Compound	Space group	System	Theory	Remark	Result	measured
germanium(IV) sulfide	I-42d, No. 122	iridium atom occupying a germanium lattice site (Ir_Ge), dopant: Ir, 6.25%	r2SCAN+D3(BJ)-ATM	-	computed width of the largest electronic gap close to E_F 0.544 eV; computed E_LUMO − E_HOMO 0.000 eV	undoped GeS2 (phase not stated): band gap = 3.4 eV
LiNbO3-type lithium metatantalate	-	zinc atom occupying a tantalum lattice site (Zn_Ta), site fraction 1/8	B1WC	-	computed width of the largest electronic gap close to E_F 2.540 eV; computed E_LUMO − E_HOMO 1.554 eV; total spin magnetic moment of the cell 3 Bohr magnetons; highest spin magnetic moment among all atomic sites 0.706 Bohr magnetons	undoped LiTaO3 (R3c): band gap = 4.64 eV (optical absorption edge)
InGa3P3Sb	Pmm2	Ge substituting for Sb, 1 in 4	HSE06	-	computed width of the largest electronic gap close to E_F 0.342 eV; computed E_LUMO − E_HOMO 0.000 eV	-
Cd2 Te7 Zn5	P1, No. 1	-	HSE06	-	computed width of the largest electronic gap close to E_F 1.927 eV; computed E_LUMO − E_HOMO 1.927 eV	-
Cd1 S2 Te2 Zn3	P-4m2, No. 115	chlorine atom occupying a sulfur lattice site (Cl_S), site fraction 1/8	mBEEF	-	computed width of the largest electronic gap close to E_F 1.281 eV; computed E_LUMO − E_HOMO 0.000 eV	-
Al2 As3 In1	P3m1, No. 156	neutral vacant aluminum site (Va_Al) (site 4 of 4), 36-atom host supercell	RS-DDH	doubtful: the moment doesn't fit the electron count, so bands are partly filled on this k-mesh	computed width of the largest electronic gap close to E_F 0.283 eV; computed E_LUMO − E_HOMO 0.000 eV; total spin magnetic moment of the cell 0.500 Bohr magnetons; highest spin magnetic moment among all atomic sites 0.056 Bohr magnetons	-
Hf1 O8 Si2 Ti1	C222, No. 21	neutral vacant oxygen site (Va_O) (site 2 of 3), 48-atom host supercell	r2SCAN	doubtful: the cell isn't fully relaxed	computed width of the largest electronic gap close to E_F 1.530 eV; computed E_LUMO − E_HOMO 1.530 eV	-
Pb7 Se1 Te6	I4/mmm, No. 139	-	HSE06	-	computed width of the largest electronic gap close to E_F 1.004 eV; computed E_LUMO − E_HOMO 1.004 eV	-
orthorhombic LaGaO3	Pnma	Y substituting for La, 1 in 8	PBEsol	-	computed width of the largest electronic gap close to E_F 3.682 eV; computed E_LUMO − E_HOMO 3.682 eV	undoped LaGaO3 (Pnma): band gap = 4.4 eV
Nb1 O5 V1	Pmn2_1, No. 31	-	HISS	-	computed width of the largest electronic gap close to E_F 4.227 eV; computed E_LUMO − E_HOMO 4.227 eV; modulus of rigidity (Hill average) 52.09 GPa; VRH Young's modulus 137.5 GPa; Poisson's ratio (Hill) 0.320	-
Pt3 S2 Se4	-	chlorine atom occupying a selenium lattice site (Cl_Se) (site 1 of 2) in a sheet, site fraction 1/12	r2SCAN	-	computed width of the largest electronic gap close to E_F 1.015 eV; computed E_LUMO − E_HOMO 0.000 eV	-
Ga1 In6 N8 Y1	P-42m, No. 111	neutral lithium interstitial defect (Li_i), 32-atom host supercell	mBEEF	-	computed width of the largest electronic gap close to E_F 0.724 eV; computed E_LUMO − E_HOMO 0.000 eV	-
Hf2Ni2AlSb	Fdd2	Nb substituting for Hf, 1 in 8	r2SCAN	-	computed width of the largest electronic gap close to E_F 0.674 eV; computed E_LUMO − E_HOMO 0.000 eV	-
Hg3 Mg1 Se2 Te2	Cmm2, No. 35	-	HISS+SOC	-	computed width of the largest electronic gap close to E_F 0.736 eV; computed E_LUMO − E_HOMO 0.736 eV	-
Al5 Ga2 P7	Imm2, No. 44	-	DD-RSH-CAM	-	computed width of the largest electronic gap close to E_F 2.325 eV; computed E_LUMO − E_HOMO 2.325 eV	-
Ba2Sc2O5	P4/mmm	Pb substituting for Ba (8-fold site), 1 in 8	HSE06	-	computed width of the largest electronic gap close to E_F 3.187 eV; computed E_LUMO − E_HOMO 3.187 eV	-
Ba1 Cr2 O8 Zn1	R-3, No. 148	neutral vacant zinc site (Va_Zn), 48-atom host supercell	r2SCAN	-	computed width of the largest electronic gap close to E_F 2.796 eV; computed E_LUMO − E_HOMO 0.000 eV	-
silver tetracyanoborate	P-43m, No. 215	chlorine atom occupying a carbon lattice site (Cl_C), site fraction 1/12	r2SCAN	-	computed width of the largest electronic gap close to E_F 1.781 eV; computed E_LUMO − E_HOMO 1.781 eV	-
ScBi4SbTe9	Cm	-	rVV10	-	computed width of the largest electronic gap close to E_F 0.639 eV; computed E_LUMO − E_HOMO 0.639 eV	-
Fr2SiCl6	Fm-3m	I substituting for Cl, 1 in 24	HSE06	doubtful: the cell isn't fully relaxed	computed width of the largest electronic gap close to E_F 3.949 eV; computed E_LUMO − E_HOMO 3.949 eV	-
Mg3 S2 Se5 Zn4	R3m, No. 160	neutral sulfur interstitial (S_i), 42-atom host supercell	r2SCAN	-	computed width of the largest electronic gap close to E_F 2.133 eV; computed E_LUMO − E_HOMO 2.133 eV	-
BWO	Aea2, No. 41	molybdenum atom occupying a tungsten lattice site (Mo_W), site fraction 1/4	rev-vdW-DF2	-	computed width of the largest electronic gap close to E_F 2.308 eV; computed E_LUMO − E_HOMO 2.308 eV	-
F1 H3 K4	I4/mmm, No. 139	-	RS-DDH	-	computed width of the largest electronic gap close to E_F 6.447 eV; computed E_LUMO − E_HOMO 6.447 eV	-
calcium metavanadate	C2/m, No. 12	germanium atom occupying an oxygen lattice site (Ge_O) (site 3 of 3), site fraction 1/18	r2SCANh	doubtful	computed width of the largest electronic gap close to E_F 1.827 eV	-